DFT results

## La-Sn compound LaSn in I4_1/amd, #141
GGA-PBE results
mass per unit volume: 6.60 g cm⁻³
E_hull (compound itself excluded from the hull): 21 meV/atom
E_coh per atom: 4.49 eV/atom
DOS(EF): 1.06 per eV per atom

## BaMg3SiN4 in P-1
r²SCAN results
mass per unit volume: 4.05 g cm⁻³
E_coh per atom: 4.52 eV/atom

## Sr2FeO3Br in P4/nmm
PBEsol+DMFT at 600 K, paramagnetic results
largest DMFT instantaneous on-site magnetic moment (z component): 4.68 μB
largest long-lived local moment of the paramagnet along a single axis from dynamical mean-field theory: 4.6 μB
paramagnetic bandgap Eg calculated with DMFT: 3.1 eV

## RbPbF3 in Pnma
r²SCAN results
formation energy per atom: -2.66 eV/atom

## ScSbO4 in I-4m2, #119
HSE results
calculated band gap: 4.66 eV

## nickel palladium fluoride (NiPd2F6) in P-31m, #162
r2SCAN+U results
formation energy per atom: -1.67 eV/atom

## cadmium thiogermanate in Cc, #9
HSEsol results
cell volume per atom: 23.1 Å^3/atom
observed: volume 23.09 Å³/atom (diffraction)

## Gd-Ag compound GdAg2 in I4/mmm, #139
r2SCAN+rVV10 results
bulk modulus: 84 GPa

## lithium thallium cadmium oxide (LiTlCd2O4) in Cm, #8
r²SCAN results
formation energy per atom: -1.19 eV/atom

## sodium lutetium bismuth oxide (Na2LuBiO4) in I-4m2, #119
HSE results
formation energy per atom: -2.04 eV/atom

## sodium mercury vanadium oxide (NaHgVO4) in Cmcm, #63
r²SCAN results
mass per unit volume: 5.68 g cm⁻³
E_coh per atom: 4.41 eV/atom

## iron antimonate in Cm, #8
r2SCAN+U results
total magnetic moment per atom: 0.28 μB/atom

## calcium yttrium copper germanide (Ca2YCu3Ge3) in P-62m, #189
GGA-PBE results
formation energy per atom: -0.52 eV/atom

## cesium gold oxide (CsAuO2) in Immm, #71
r²SCAN results
cell volume per atom: 24.7 Å^3/atom

## BaCuTeO4 in Cc, #9
r2SCAN+rVV10 results
mass per unit volume: 5.79 g cm⁻³
E_hull (compound itself excluded from the hull): 137 meV/atom
E_coh per atom: 4.52 eV/atom

## iron aluminum tantalum oxide (FeAlTa2O8) in P2/m, #10
r2SCAN+U results
formation energy per atom: -2.90 eV/atom

## Eu7O7Br4 in R3m, #160
GGA-PBE results
mass per unit volume: 6.45 g cm⁻³
E_hull (compound itself excluded from the hull): 47 meV/atom
E_coh per atom: 4.96 eV/atom
DOS(EF): 2.52 per eV per atom

## uranium nitride (U9N8) in I4/mmm, #139
the learned potential PET-OMATPES, at its own relaxed structure and not DFT's results
mean atomic volume of the MLFF-optimized structure: 15.10 Å^3/atom
ML-potential energy of formation for structures optimised with the same potential: -1.406 eV/atom
energy relative to competing phases from a machine-learning potential at its own optimized geometries: 45 meV/atom

## K2MgCoF6 in Fm-3m
r2SCAN+U results
mass per unit volume: 3.51 g cm⁻³
E_hull (compound itself excluded from the hull): 2 meV/atom

## La3CBi in Pm-3m, #221
r²SCAN results
cell volume per atom: 28.5 Å^3/atom

## Co2VO5 in P-1
GGA-PBE results
calculated band gap: 0.00 eV

## vanadium oxydifluoride in Ima2, #46
GGA-PBE results
total magnetic moment per atom: 0.00 μB/atom

## Rb2CuP3S9 in P1
HSEsol results
calculated band gap: 3.34 eV

## dicalcium aluminate in Pbam, #55
r²SCAN results
mass per unit volume: 3.63 g cm⁻³
E_hull (compound itself excluded from the hull): 66 meV/atom
E_coh per atom: 6.08 eV/atom
observed: Ca2Al2O5 (orthorhombic, Ima2): density 3480 kg/m³ (prepared at 2500 MPa, X-ray density)